{"compound": "CuPt-ordered In0.5Ga0.5As", "space_group": "R3m", "method": "r²SCAN", "volume per atom [Å^3/atom]": 25.6}
{"compound": "NbPd4", "space_group": "I4/m", "method": "BEEF-vdW", "volume per atom [Å^3/atom]": 15.9}
{"compound": "Al2SSe2", "space_group": "I4_1md", "method": "GGA-PBEsol", "volume per atom [Å^3/atom]": 26.8}
{"compound": "ZrTaV2GeSi", "space_group": "Pm", "system": "SL with (m, n) = (2, 2)", "method": "SevenNet-0 (machine-learned potential)", "volume per atom [Å^3/atom]": 15.9}
{"compound": "ZnCd5SeSTe4", "space_group": "P3m1", "system": "SL with (m, n) = (2, 2)", "method": "PET-OMat-S+D3(BJ) (machine-learned potential)", "volume per atom [Å^3/atom]": 30.9}
{"compound": "delta-AuSn", "method": "HSE", "volume per atom [Å^3/atom]": 23.0, "observed": "volume 22.35 Å³/atom (diffraction)"}
{"compound": "Au2In2Sn", "space_group": "P3m1", "method": "SevenNet-l3i5 (machine-learned potential)", "volume per atom [Å^3/atom]": 25.3}
{"compound": "MgCdC3", "space_group": "P2/m", "system": "SL with (m, n) = (1, 1)", "method": "r²SCAN", "volume per atom [Å^3/atom]": 12.2}
{"compound": "Hf2Pd2Ni2ZnGa", "space_group": "P-4m2", "system": "2 + 2 superlattice", "method": "r²SCAN", "volume per atom [Å^3/atom]": 14.9}
{"compound": "zinc blende GaN", "method": "PET-OMat-S (machine-learned potential)", "volume per atom [Å^3/atom]": 11.8, "observed": "GaN (P63mc): volume 11.52 Å³/atom (diffraction)"}
{"compound": "D022 TaAl3", "method": "HSE", "volume per atom [Å^3/atom]": 15.7, "observed": "volume 15.75 Å³/atom (293 K, diffraction)"}
{"compound": "Ag2Au", "space_group": "P-3m1", "method": "GGA-PBEsol", "volume per atom [Å^3/atom]": 16.7}
{"compound": "Cu3Sn", "space_group": "P6_3/mmc", "method": "r²SCAN", "volume per atom [Å^3/atom]": 14.1, "observed": "Cu3Sn (Cmcm): volume 14.27 Å³/atom (293 K, diffraction)"}
{"compound": "Rh10SnPb", "space_group": "Cmmm", "system": "SL with (m, n) = (1, 1)", "method": "r²SCAN", "volume per atom [Å^3/atom]": 14.9}
{"compound": "MgMnSe2", "space_group": "P4/mmm", "system": "SL with (m, n) = (1, 1)", "method": "r²SCAN", "remark": "not the ground state", "volume per atom [Å^3/atom]": 20.4}
{"compound": "Cu3C", "space_group": "R-3c", "method": "PET-OMat-S (machine-learned potential)", "volume per atom [Å^3/atom]": 11.5}